Simulation summary

formula  space group  system  method  result  lab value
MgZnO2  Cm  ε_biax = +1% in the (100) plane  DFT-PBEsol  hole mass (harmonic mean over directions) 0.991 m_e; energy relative to the unstrained cell 1.368 meV/atom; mean in-plane stress, positive in tension 1.839 GPa  -
LiCdF3  Pm-3m  -  DFT-PBEsol  lowest optical phonon at the zone centre (negative if imaginary) -227.8 cm⁻¹; mean electronic relative permittivity 2.260; long-wavelength refractive index (mean over directions) 1.503; birefringence (extraordinary less ordinary index) 0.000  -
CsPbI2Br  Pmmm  started as Pmmm  PET-OMAD-S (machine-learned potential)  volume 43.7 Å³ per atom  CsPbI2Br (P21/m): volume = 48.16 Å³/atom (295 K, diffraction)
ZnSnO3  R32  ε_biax = -1.2% in the (0001) plane  DFT-PBE  volume 11.7 Å³ per atom  -